First-principles data

TeO2Br2 (space group P4/mmm) was studied in PBEsol+D3(BJ), where its average DOS within approximately ±0.2 eV of the Fermi level equals 0.643 states/eV per atom.
orthorhombic Co4Fe2GeSi3 (space group Pmm2, no. 25) (uniaxially strained by +2% along [001]) was studied in TM, where its average DOS within approximately ±0.2 eV of the Fermi level equals 0.673 states/eV per atom, its electron spin polarization in an energy window around E_F equals -15.26 % and its maximum local spin moment equals 2.089 Bohr magnetons.
Experimentally, unstrained Co2FeSi (L2_1 full Heusler, Fm-3m) has an ordered moment of 2.6 μB (for Fe, 300 K, XMCD at L2). Within PBEsol, Heusler Co2FeSi (uniaxially strained by -1.5% along [111]) is found to have an average DOS within approximately ±0.2 eV of the Fermi level of 1.261 states/eV per atom, a Fermi velocity averaged over the Fermi surface of 2.047 10⁵ m/s, an electron spin polarization in an energy window around E_F of -70.92 %, a maximum local spin moment of 2.653 Bohr magnetons, an E_MAE (easy axis > 0) of -0.016 meV per atom and a K_u of -0.238 MJ/m³.
cubic MoS3Sr (space group Pm-3m, no. 221) was studied in PBEsol, where its average DOS within approximately ±0.2 eV of the Fermi level equals 0.505 states/eV per atom.
Within TM, VPt2Se6 (space group P-3m1) is found to have an average DOS within approximately ±0.2 eV of the Fermi level of 0.366 states/eV per atom, an electron spin polarization in an energy window around E_F of 68.77 % and a maximum local spin moment of 1.494 Bohr magnetons.
Within r2SCAN, TiNiSi3 (space group Cmmm) (on the lattice of ZrNiSi3) is found to have an average DOS within approximately ±0.2 eV of the Fermi level of 0.292 states/eV per atom.
Within PBEsol, tetragonal Ca2IrNi3P4 (space group P-4m2, no. 115) (8 GPa) is found to have an average DOS within approximately ±0.2 eV of the Fermi level of 0.506 states/eV per atom.
orthorhombic MnNi3S2Se2 (space group Cmm2, no. 35) (constrained to the CoNi3Se2S2 lattice) was studied in optB86b-vdW, where its average DOS within approximately ±0.2 eV of the Fermi level equals 0.587 states/eV per atom.
Within PBEsol, tetragonal Fe2NaSb2 (space group I4/mmm, no. 139) is found to have an average DOS within approximately ±0.2 eV of the Fermi level of 0.495 states/eV per atom, an electron spin polarization in an energy window around E_F of 4.20 %, an elastic stiffness coefficient c11 of 64.80 GPa, an elastic stiffness coefficient c12 of 70.95 GPa, an elastic stiffness coefficient c13 of 29.88 GPa and an elastic stiffness coefficient c33 of 66.70 GPa.
orthorhombic Al6CaCu2Sr (space group Amm2, no. 38) was studied in PBEsol, where its average DOS within approximately ±0.2 eV of the Fermi level equals 0.370 states/eV per atom.
Within LDA, orthorhombic NiOZr3 (space group Cmcm, no. 63) (uniaxially strained by +1% along [100]) is found to have an average DOS within approximately ±0.2 eV of the Fermi level of 0.704 states/eV per atom.
YZrGe (space group P4/nmm) was studied in GAM, where its average DOS within approximately ±0.2 eV of the Fermi level equals 0.985 states/eV per atom.
tetragonal Al2AuGeSr (space group I4mm, no. 107) (1 GPa) was studied in mBEEF, where its average DOS within approximately ±0.2 eV of the Fermi level equals 0.249 states/eV per atom.
RhCo4NiGa2 (space group R-3m) was studied in r2SCAN, where its average DOS within approximately ±0.2 eV of the Fermi level equals 0.526 states/eV per atom, its electron spin polarization in an energy window around E_F equals -35.01 % and its maximum local spin moment equals 1.644 Bohr magnetons.
Within AM05, orthorhombic O5SnZn4 (space group Immm, no. 71) is found to have an average DOS within approximately ±0.2 eV of the Fermi level of 0.045 states/eV per atom.
rhombohedral Ag7Cu (space group R-3m, no. 166) was studied in LDA, where its average DOS within approximately ±0.2 eV of the Fermi level equals 0.266 states/eV per atom.
CuGe4Se3Te2 (space group I4mm) was studied in r2SCAN+rVV10, where its average DOS within approximately ±0.2 eV of the Fermi level equals 0.387 states/eV per atom.
Within LDA, orthorhombic CNi2 (space group Pnnm, no. 58) is found to have an average DOS within approximately ±0.2 eV of the Fermi level of 0.238 states/eV per atom.
Within PBEsol, orthorhombic AlGaHf6N2 (space group Amm2, no. 38) (+1.6% strain along the [001] axis, no transverse cell relaxation) is found to have an average DOS within approximately ±0.2 eV of the Fermi level of 0.472 states/eV per atom, an elastic strain energy of 2.898 meV per atom and a uniaxial tensile stress (negative in compression) of 3.603 GPa.
monoclinic AlAs2N3Sb4 (space group Cm, no. 8) was studied in HSE06, where its average DOS within approximately ±0.2 eV of the Fermi level equals 0.090 states/eV per atom.
Within PBEsol, MgScPd2 (space group Cmmm) is found to have an average DOS within approximately ±0.2 eV of the Fermi level of 0.519 states/eV per atom.
tetragonal AgCuGeTe4Zn (space group I-4, no. 82) ((001) in-plane biaxial strain of -2%) was studied in r2SCAN, where its average DOS within approximately ±0.2 eV of the Fermi level equals 0.064 states/eV per atom, its elastic strain energy equals 4.325 meV per atom and its ⟨σ_∥⟩ (tension positive) equals -1.218 GPa.
Within r2SCAN+rVV10, trigonal C5Si2Ta2Ti (space group P3m1, no. 156) (20 GPa) is found to have an average DOS within approximately ±0.2 eV of the Fermi level of 0.335 states/eV per atom.
Fe2Pd2Ni5 (space group C2/m) (+1.5% biaxial strain in the (010) plane) was studied in r2SCAN, where its average DOS within approximately ±0.2 eV of the Fermi level equals 0.677 states/eV per atom, its electron spin polarization in an energy window around E_F equals -61.10 %, its maximum local spin moment equals 3.248 Bohr magnetons, its elastic strain energy equals 2.980 meV per atom and its ⟨σ_∥⟩ (tension positive) equals 2.593 GPa.
orthorhombic CrMn3Ni2 (space group Amm2, no. 38) was studied in r2SCAN+rVV10, where its average DOS within approximately ±0.2 eV of the Fermi level equals 1.234 states/eV per atom.
Within HISS, HfAgSi2 (space group P4/nmm) (on the lattice of HfCuSi2) (remark: doubtful: the k-mesh, or the interpolation on it, may be too coarse) is found to have an average DOS within approximately ±0.2 eV of the Fermi level of 0.336 states/eV per atom.
Within OFR2, L12 Ni3Sn (remark: doubtful: the average over energy may be far from the value at the Fermi level itself, and can even change the other way) is found to have an average DOS within approximately ±0.2 eV of the Fermi level of 0.685 states/eV per atom.
Within rSCAN, orthorhombic C3Hf4Se (space group Cmmm, no. 65) is found to have an average DOS within approximately ±0.2 eV of the Fermi level of 0.233 states/eV per atom.
Mn4FeGa (space group C2/m) was studied in PBEsol (remark: doubtful), where its average DOS within approximately ±0.2 eV of the Fermi level equals 0.947 states/eV per atom, its electron spin polarization in an energy window around E_F equals -7.80 % and its maximum local spin moment equals 1.865 Bohr magnetons.
hexagonal CMn2Sb (space group P6_3/mmc, no. 194) was studied in rev-vdW-DF2, where its average DOS within approximately ±0.2 eV of the Fermi level equals 0.748 states/eV per atom, its electron spin polarization in an energy window around E_F equals -26.91 % and its maximum local spin moment equals 2.160 Bohr magnetons.
Within HSE06, cubic NbRhV4 (space group F-43m, no. 216) (uniaxially strained by -1.5% along [001]) is found to have an average DOS within approximately ±0.2 eV of the Fermi level of 0.799 states/eV per atom, an elastic strain energy of 1.713 meV per atom and a uniaxial tensile stress (negative in compression) of -2.567 GPa.
Within BEEF-vdW, Y2AuPd3 (space group P4mm) (+0.5% uniaxial strain along [100]) (remark: doubtful) is found to have an average DOS within approximately ±0.2 eV of the Fermi level of 0.418 states/eV per atom.